Calculated properties

AlIn₃ScN₅ [Imm2] by DFT-PBEsol -> volume 14 Å³ per atom
BiAsSe [Pnma] by SevenNet-0 (machine-learned potential) -> volume 27 Å³ per atom
Zn₂Hf₃ [P4/mmm] by PET-OMat-S (machine-learned potential) -> volume 19 Å³ per atom
V₂Co₄Si₃Ge [Amm2] by PET-OMat-S (machine-learned potential) -> volume 13 Å³ per atom
KLi2VO4 [I-42m] by DFT (r2SCAN) -> volume 12 Å³ per atom
Ba3La3AsP2Se3 [Cm] by DFT-PBEsol -> volume 31 Å³ per atom
Pt₄Ni₅ [I4/mmm] by EAM (force field) -> volume 12 Å³ per atom
Ga4AlIn3As4Sb4 [Cm] by DFT (r2SCAN) -> volume 29 Å³ per atom
LaScP [I4/mmm] by DFT-PBEsol -> volume 23 Å³ per atom
TiSnAuAgTe₄ [C2] by DFT (r2SCAN) -> volume 33 Å³ per atom
CuAg₃La₂ [Pmm2] by MACE-MPA-0 (machine-learned potential) -> volume 24 Å³ per atom
VCo₂Ge₂ [I4/mmm] by DFT-PBEsol -> volume 13 Å³ per atom
Ta₈Ti [I4/mmm] by DFT-PBEsol -> volume 18 Å³ per atom
NiMoTiHf [F4̄3m] by DFT-PBEsol -> volume 15 Å³ per atom
TaCr2 [I41/amd] by PET-OMat-S (machine-learned potential) -> volume 14 Å³ per atom [measured: TaCr2 (P63/mmc): volume = 14.11 Å³/atom (diffraction)]
ordered Ba₀.₈Sr₀.₂Zn [P4/mmm] by PET-OMAD-S (machine-learned potential) -> volume 31 Å³ per atom